Simulation summary

1. Cd2 Ge1 O6 Sn1 (R3, No. 146), (0001) plane strained biaxially by -1%: HSE06@PBE computed band gap 2.17 eV
2. rock-salt SrTe, (001) plane strained biaxially by -1.6%: PBEsol crystallographic density Dx 5.097 g/cc, nearest-neighbor distance averaged over all atoms 3.251 Å, minimum first-shell coordination distance d_min of Te 3.251 Å, maximum first-shell Te–neighbour separation r_max 3.317 Å, ε⊥ (normal to the (001) plane) 0.400 % [experiment: unstrained SrTe (rock-salt, Fm-3m): density 4.83 g/cm³]
3. Ta3NbN4O4 (Cm): PET-OMat-S (machine-learned potential) (remark: without LO-TO splitting) top zone-centre optical mode 924 cm^-1
4. HfMoO5 (Pmn21), +1.2% uniaxial strain along [010]: SevenNet-l3i5+D3(BJ) (machine-learned potential) energy relative to the unstrained structure 1.516 meV per atom, uniaxial stress σ (positive in tension) 2.792 GPa
5. Al2 N7 Sc5 (C2/m, No. 12): SevenNet-l3i5 (machine-learned potential) E_form -1.66 eV atom⁻¹
6. Hf1 O9 Sr3 Ti2 (P-3m1, No. 164), (0001) plane strained biaxially by -3%: PBEsol ε⊥ (normal to the (0001) plane) 2.447 %
7. 3C-Ag: GFN1-xTB (tight binding) average volume per atom 18.9 A^3/atom [experiment: volume 16.87 Å³/atom (diffraction)]
8. Ga5AlSb6 (P3m1): r2SCAN+rVV10 harmonic mean of the directional hole effective masses 0.073 mₑ
9. In1 Na1 O1 (P4/mmm, No. 123): SevenNet-0 (machine-learned potential) average volume per atom 17.4 A^3/atom
10. Mn1 S1 (R-3m, No. 166), (0001) plane strained biaxially by -2.25%: PBE Γ-point frequency of the computational cell's topmost phonon branch 289.9 cm^-1, largest single-site spin moment (m_max) 4.105 μB, energy relative to the unstrained structure 7.883 meV per atom, average in-plane stress (σxx + σyy)/2 (tensile > 0) -3.236 GPa [experiment: unstrained Mn1 S1 (α, Fm-3m): ordered moment 5 μB (for Mn, 4.2 K)]
11. Fe1 La2 Mn1 O6 (R-3, No. 148), +2% [0001] uniaxial strain: PBEsol (remark: not the ground state) DOS within ~0.2 eV of EF 0.293 states/eV per atom, spin polarisation in the vicinity of the Fermi level -99.94 %, largest single-site spin moment (m_max) 3.590 μB, energy relative to the unstrained structure 2.978 meV per atom, uniaxial stress σ (positive in tension) 4.219 GPa
12. Mo1 N2 W1 (Pnnm, No. 58), (001) plane strained biaxially by -1.6%: PBE (remark: doubtful) energy relative to the unstrained structure 12.01 meV per atom
13. Pt1 S2, two-dimensional crystal: GFN1-xTB (tight binding) average two-dimensional elastic modulus E2D 50.76 N/m
14. Hg3 Mg1 Te5 Zn1 (Cm, No. 8): PBE computed direct band gap 0.157 eV
15. As1 Mg1 P1 Si1 (R3m, No. 160), (0001) plane strained biaxially by +1.5%: PBEsol DOS within ~0.2 eV of EF 0.362 states/eV per atom, avg. Fermi velocity vF 3.194 10⁵ m/s, energy relative to the unstrained structure 2.875 meV per atom, average in-plane stress (σxx + σyy)/2 (tensile > 0) 1.351 GPa
16. N5 Nb4 Zr1 (R-3m, No. 166): r²SCAN (remark: doubtful: it includes the strain energy of another functional's geometry) E_form -1.31 eV atom⁻¹
17. Ti5Nb2N7 (C2/m), C2/m order with 48% unlike pairs: LDA DOS within ~0.4 eV of EF 0.409 states/eV per atom
18. Cu1 K5 S3 (P-62m, No. 189): r²SCAN average volume per atom 31.7 A^3/atom
19. N4 Nb1 Ti3 (Pm-3m, No. 221): PBEsol E_form -1.77 eV atom⁻¹
20. ceria (CeO2) (Fm-3m): LDA lowest optical-branch frequency at the BZ center (negative for an imaginary mode) 295.6 cm^-1
21. α-Li₂O: PBEsol crystallographic density Dx 2.058 g/cc, nearest-neighbor distance averaged over all atoms 1.986 Å, cell parameter a 4.585 Å, ⟨dNN⟩ (O site, 8-fold coordination) 1.986 Å [experiment: density 2.02 g/cm³ (cubic, 298 K), a = 4.61 Å (300 K, neutron diffraction)]
22. B2 N1 P1 (P-4m2, No. 115): MACE-MPA-0 (machine-learned potential) (remark: doubtful: it relaxed to a cell whose proportions differ from the given one's by over 8%) c44 133.7 GPa
23. As1 Nb1 (I4₁md, No. 109): PBEsol average volume per atom 17.2 A^3/atom [experiment: volume 17.39 Å³/atom (diffraction)]
24. Co3 Ir1 (R-3m, No. 166): PBEsol average volume per atom 11.6 A^3/atom